Calculations on the (110) surface plane of chalcopyrite ZnSiAs2 (7.9 Å thick film) with PET-OMat-S+D3(BJ) (machine-learned potential) yield a surface formation energy of 0.88 J/m^2. With SevenNet-l3i5+D3(BJ) (machine-learned potential), we obtain for the (110) surface plane of anatase TiO2 [I41/amd] (4.0 Å thick film) a surface formation energy of 1.70 J/m^2. When TiO2 (anatase, I41/amd) is measured, the mean surface energy is 0.7 J/m². With PBE, we obtain for the (11-20) surface plane of CrSe [P63/mmc] (5.5 Å thick film) (remark: not the ground state; doubtful: it includes the strain energy of another functional's geometry) a surface formation energy of 0.58 J/m^2. With PET-OMAD-S (machine-learned potential), we obtain for Ag3Cu3Sn2 [Pm] a Voigt–Reuss–Hill shear modulus of 28.59 GPa and a Hill Young's modulus EH of 78.33 GPa. Calculations on a neutral Sn vacancy (site 2 of 2) in Sn3SiO8 [Immm] (36-atom cell, from the pure elements) with WC (remark: doubtful: it includes the strain energy of another functional's geometry) yield a defect formation energy of 9.99 eV. With MACE-MPA-0 (machine-learned potential), we obtain for Ni3Cu3Al2 [R-3m] a mean atomic volume of 11.9 Å3/atom. With PBE, we obtain for neutral V_In in InAl3O6 [R3] (simulation box of 40 atoms) a mean radial shift ⟨Δr⟩ of the defect's first neighbours (negative if inward) of 0.083 Å and a maximum host-atom displacement of 0.270 Å. Calculations on Al substituting for Pt in a sheet of PtS2 (8.33% Al) with PBE (remark: doubtful: the moment doesn't fit the electron count, so bands are partly filled on this k-mesh) yield a M_tot per cell of 0.898 μB and a highest spin moment of any atom of 0.037 μB. With r2SCAN, we obtain for WN [P63mc] a mean atomic volume of 11.7 Å3/atom. When WN (P-6m2) is measured, the volume is 10.23 Å³/atom (diffraction). Calculations on the (11-20) surface of wurtzite HgS [P63mc] (10.4 Å film) with rSCAN (remark: doubtful: the cells may differ in a second way, such as a distortion that only some of them made, so their differences needn't come from the stated change) yield a calculated min. direct gap of 1.394 eV. In experiments on bulk HgS (α (cinnabar, hexagonal), P3121), the band gap is 2.0 eV. With LDA, we obtain for the (11-20) surface plane of InGa2Al2As5 [R3m] (4.1 Å thick film) an E_vac − E_VBM of 5.42 eV. Calculations on neutral Cd_Pb in PbCdPF [P4/nmm] (32-atom cell, μi = μi(pure element)) with LDA (remark: doubtful: it includes the strain energy of another functional's geometry) yield a defect formation energy of 1.04 eV. Calculations on the (100) surface of Co2HfSi2 [I4/mmm] (3.7 Å film) with PBEsol yield a mean NN distance of 2.303 Å, a film thickness measured between the outermost atomic centers of 2.495 Å and a shortest interatomic distance d_min of 2.207 Å. Calculations on Ba2Sr2HfZr3O12 [P4mm] with PBEsol yield a crystallographic density Dx of 6.343 g/cc, a mean NN distance of 2.235 Å, a lattice parameter a of 5.873 Å, a lattice constant c of 8.305 Å, a mean nearest-neighbour (NN) distance of hafnium for a coordination number of 6 of 2.065 Å and a mean nearest-neighbour (NN) distance of zirconium for a coordination number of 6 of 2.080 Å. Calculations on B2 MoW with PBE yield a mean atomic volume of 15.9 Å3/atom. Calculations on the (11-20) surface plane of TaNbC2 [R-3m] (9.4 Å thick film) with PBEsol yield a surface formation energy of 3.47 J/m^2. Calculations on the (0001) surface plane of beta-Si3N4 (5.8 Å thick film) with LDA (remark: doubtful: it includes the strain energy of another functional's geometry) yield a surface formation energy of 3.00 J/m^2. When Si3N4 (phase not stated) is measured, the mean surface energy is 1.8 J/m² (clean powder). Calculations on the (010) surface plane of GaAl3PAs3 [Cm] (8.0 Å thick film) with SevenNet-0 (machine-learned potential) yield a surface formation energy of 0.63 J/m^2. Calculations on neutral Be_i in CsBe2BO3F2 [R32] (simulation box of 36 atoms) with HSE06@PBE (remark: doubtful) yield a calculated maximum bandgap in the neighbourhood of the Fermi energy of 3.724 eV. As measured, undoped CsBe2BO3F2 (R32) has an optical gap of 8.23 eV (UV absorption edge). Calculations on a nanosheet of NbMoSe4 [Cm] (1 ML) with r2SCAN+rVV10 yield a vacuum work function of 5.67 eV. With rev-vdW-DF2, we obtain for SnPbO2 [P4/nmm] a mean atomic volume of 19.3 Å3/atom. Calculations on the (010) surface plane of NiCuAl [Imm2] (6.6 Å thick film) with r2SCAN yield a vacuum work function of 4.36 eV. Calculations on the (001) surface of PtCu2 [I4/mmm] (14.7 Å film) with PET-OMat-S (machine-learned potential) yield a surface formation energy of 1.64 J/m^2. With PBE, we obtain for the (111) surface of Cu [Fm-3m] (6.2 Å film) a surface formation energy of 1.31 J/m^2. Experiment gives Cu (Fm-3m) a mean surface energy of 1.725 J/m² (crystal-vapor). With PBE+D2, we obtain for neutral V_Al in LiAlSe2 [R-3m] (28-atom cell, μi = μi(pure element)) (remark: doubtful: it includes the strain energy of another functional's geometry) a defect formation energy of 4.42 eV. With HSE06, we obtain for Pb substituting for In in 2H-CuInO2 [P63/mmc] (1 in 8) (remark: doubtful) a M_tot per cell of 0.500 μB and a highest spin moment of any atom of 0.089 μB. With PET-OMat-S (machine-learned potential), we obtain for WC-type ZrS [P-6m2] a formation energy per atom of -1.65 eV/atom. Calculations on a nanosheet of PbSb2Te4 [R-3m] (1 ML) with LDA yield an electron affinity χ of 4.58 eV. Calculations on TaW3 [Cmmm] with vdW-DF-C09 (remark: doubtful: it includes the strain energy of another functional's geometry) yield a formation energy per atom of -0.06 eV/atom. Calculations on the (110) surface plane of SnS2 [I-42d] (10.2 Å thick film) with PBE (remark: doubtful: it includes the strain energy of another functional's geometry) yield a surface formation energy of 0.51 J/m^2. With PBEsol, we obtain for neutral V_S in Pb2SSe [R-3m] (28-atom cell, μi = μi(pure element)) (remark: doubtful) a defect formation energy of 1.75 eV. Calculations on Y2Sc3Al2InN8 [Pmm2] with PET-OMat-S (machine-learned potential) (remark: doubtful: the cell and its end members may not have kept one structure) yield an Y2Sc3In3N8–Y2Sc3Al3N8 mixing energy (Pmm2 endmembers as reference) of 12.50 meV/atom.